Calculations on wurtzite AlSb with HSE yield a calculated direct gap Eg,dir of 1.486 eV. Measurements on AlSb (F-43m) find a smallest direct gap of 2.3 eV. With GGA-PBEsol, we obtain for Ag2PbSi (P63/mmc) an atomic volume of 21.5 Å^3/atom. Calculations on tetragonal In5AlP6 (P-4m2) (ε = +2.4% along [001], all other strain components zero) with GGA-PBE yield an effective mass of electrons of 0.06 m_0. Calculations on monoclinic InGa2Al3N6 (Cm) (-0.5% axial strain in the [001] direction) with r²SCAN yield a directional harmonic mean hole mass ⟨1/mh*⟩⁻¹ of 0.775 m_0, a strain energy of 0.330 meV per atom and a uniaxial stress σ (positive in tension) of -1.648 GPa. Calculations on tetragonal SmZnSi (P4/nmm) (-4.5% axial strain in the [100] direction) with GGA-PBE yield a c of 7.220 Å, a mass density of 6.574 g/cm3, an average nearest-neighbor distance ⟨dNN⟩ of 2.718 Å, a d_min(Si–first shell) of 2.554 Å, a longest Si–neighbour distance in the first coordination sphere of 2.632 Å and an average transverse strain of 1.130 %. With SevenNet-l3i5 (machine-learned potential), we obtain for rhombohedral LiF2H (R-3m) an enthalpy of formation of -2.34 eV atom⁻¹. As measured, it has a formation enthalpy of -945.3 kJ/mol (298 K). Calculations on monoclinic CaSb2 (P21/m) with PBE+D3 (remark: doubtful) yield a density of electronic states g(E) within roughly 0.2 eV on either side of the Fermi level of 0.332 states/eV per atom. Calculations on trigonal Ge2Ga2Te5 (P-3m1) (-1.6% isotropic strain within the (0001) plane) with rev-vdW-DF2 yield an a of 4.065 Å, a c of 16.79 Å, a mass density of 6.377 g/cm3, an average nearest-neighbor distance ⟨dNN⟩ of 2.826 Å, a d_min(Ge–first shell) of 2.889 Å and a longest Ge–neighbour distance in the first coordination sphere of 2.962 Å. With BLYP, we obtain for rhombohedral Ba3WO6 (R-3) (-0.8% isotropic strain within the (0001) plane) a calculated electronic band gap of 3.14 eV. With GFN1-xTB (tight binding), we obtain for orthorhombic AlB3N3P (Pmm2) (remark: doubtful) a directional harmonic mean hole mass ⟨1/mh*⟩⁻¹ of 0.920 m_0. With GGA-PBEsol, we obtain for CsTlCl3 (Fm-3m) a directional harmonic mean hole mass ⟨1/mh*⟩⁻¹ of 0.576 m_0. Calculations on AlBN2 (P3m1) (-3% biaxial strain in the (0001) plane) with r²SCAN yield an effective mass of electrons of 1.00 m_0.